Computed values

formula, symmetry, case, method, remark, result, expt.
Ga2AlNP2, "Imm2, #44", at 8 gigapascals, PBEsol, without LO-TO splitting, highest phonon wavenumber at q = 0 (without LO–TO splitting) 609 cm-1, -
copper aluminum diselenide, "Pm, #6", at 0.5 gigapascals, rVV10, -, V/N 21.5 Å³/atom, CuAlSe2 (I-42d) at ambient pressure: volume = 21.54 Å³/atom (diffraction)
Al2BiSbTe4, P2/m, at 3 GPa, r²SCAN, -, a-axis lattice constant 6.945 Å; unit-cell edge length b 4.002 Å; lattice parameter c 8.011 Å; crystal density 6.970 g/cm3; average nearest-neighbor distance 2.912 Å; minimum first-shell coordination distance d_min of Bi 3.204 Å, -
Cr3Ge, Pm-3m, -, r²SCAN, -, density of states N(E) averaged over approximately E_F ± 0.2 eV 1.105 states/eV per atom; average band velocity magnitude at E_F 2.765 10⁵ m/s, -